Computed values

Crystal	Symmetry	Functional	Remark	Result	observed
GeRu₂O₅	P1̄	DFT (r2SCAN)	the magnetic order is undecided	largest atom-resolved magnetic moment 0.74 μB; saturation magnetization 0.26 T; abs(P(EF)) 100 %; magnetic energy difference ΔE = E_other − EFM (lowest-energy other order) 1 meV per magnetic atom	-
TiCO₃	P1̄	r2SCAN+U+rVV10	-	density 3.05 g/cm³; decomposition energy (negative if stable) 90 meV per atom	-
CaSrGe₂O₆	Pmn2₁	r2SCANh	-	formation enthalpy -2.45 eV per atom	-
SnCr₂Te₅	Cmcm	r2SCAN+rVV10	-	average volume per atom 26.7 Å³ per atom	-
Mn7Si2O18	P42/mnm	r2SCAN+U	-	formation enthalpy -2.08 eV per atom	-
V₃Mg₂S₅	C2/m	r2SCANh	-	energy gap at the r²SCANh level 2.85 eV; minimum direct gap minus fundamental gap from r2SCANh 0.11 eV	-
Al(SCN)3	P-31m	hybrid DFT (HSE06)	-	theoretical minimum vertical gap between the valence and conduction bands 2.07 eV	-
GeSb₂Se₅	P2₁/m	HSE06+D3	-	theoretical bandgap 1.03 eV	-
La₃SrSbSe₄	P4/nmm	DFT (r2SCAN)	-	magnetic moment per atom 0.00 μB per atom	-
Cr₂PdRb₂Se₄	Fmmm	hybrid DFT (HSE06)	-	theoretical bandgap 1.67 eV	-
V₂AlO₄	I4₁md	r2SCANh	-	average volume per atom 10.0 Å³ per atom	V2AlO4 (Fd-3m): volume = 9.82 Å³/atom (diffraction)
(101̄1)-oriented Fe₃CoAgCa₃O₁₂ surface	R3	DFT (r2SCAN)	-	surface energy 1.01 J m⁻²	-